## hexagonal VReS2Te2 (P-6m2)
r2SCAN+D3(BJ) results
mass density: 7.145 g cm⁻³
average nearest-neighbor distance: 2.537 Å
length of lattice vector a: 3.403 Å
cell length c: 12.89 Å
average distance from the V site to its 6 nearest neighbors: 2.657 Å

## EuBi2O4Cl (P4/mmm)
PBE results
mass density: 7.865 g cm⁻³
average nearest-neighbor distance: 2.427 Å
length of lattice vector a: 3.929 Å
cell length c: 9.154 Å
average distance from the Cl site to its 20 nearest neighbors: 3.640 Å
experiment: a = 3.881, c = 8.933 Å (diffraction)

## NbZn<sub>2</sub> (Fd-3m)
PBEsol results
mass density: 8.563 g cm⁻³
average nearest-neighbor distance: 2.627 Å
length of lattice vector a: 7.027 Å
average distance from the Nb site to its 16 nearest neighbors: 2.946 Å

## zeta-phase Ta<sub>4</sub>C<sub>3</sub>
PBEsol results
mass density: 14.84 g cm⁻³
average nearest-neighbor distance: 2.183 Å
length of lattice vector a: 3.111 Å
cell length c: 30.44 Å
avg. 1NN shell distance (Ta site): 2.199 Å
experiment: a = 3.116, c = 30 Å (laitakarite type)

## In<sub>4</sub>GaP<sub>5</sub> (R3m)
PBEsol results
mass density: 4.666 g cm⁻³
average nearest-neighbor distance: 2.485 Å
length of lattice vector a: 4.096 Å
cell length c: 50.26 Å
average distance from the P site to its 4 nearest neighbors: 2.510 Å

## Ge<sub>3</sub>Sn (P2/m)
PBE results
mass density: 5.193 g cm⁻³
average nearest-neighbor distance: 2.540 Å
length of lattice vector a: 6.968 Å
lattice parameter b: 4.222 Å
cell length c: 7.318 Å
β angle of the conventional unit cell: 90.11 °

## BaPd<sub>2</sub>As<sub>2</sub> (I4/mmm), C2/m before relaxation
PBEsol results
mass density: 8.127 g cm⁻³
average nearest-neighbor distance: 2.721 Å
length of lattice vector a: 4.455 Å
cell length c: 20.59 Å
min. NN distance for Pd: 2.523 Å
experiment: a = 4.487, c = 20.635 Å (second tetragonal structure, I4/mmm, single crystal)

## ThAu (Cmcm)
r²SCAN results
mass density: 13.67 g cm⁻³
average nearest-neighbor distance: 3.015 Å
length of lattice vector a: 3.846 Å
lattice parameter b: 11.84 Å
cell length c: 4.580 Å
average distance from the Au site to its 9 nearest neighbors: 3.123 Å